Calculated properties

Calculations on trigonal HfTi2Ga3 in P-3m1, No. 164 with GGA-PBEsol yield a lowest Γ-point phonon frequency excluding acoustic modes (imaginary reported as negative) of 93.96 cm^-1.

Calculations on Sr2HfS4 in Pbam (-0.5% uniaxial strain along [010]) with GGA-PBEsol (remark: without LO-TO splitting) yield a top zone-centre optical mode of 331 cm^-1.

In experiments on CaSi2 (P-3m1), the volume is 22.25 Å³/atom (diffraction). With TM, we obtain for AlB2-type CaSi2 in P6/mmm, No. 191 a volume of 19.6 Å³/atom.

With GGA-PBEsol, we obtain for trigonal LaCu2InO4 in P-3m1, No. 164 ((0001) plane strained biaxially by +3%) a volume of 16.4 Å³/atom.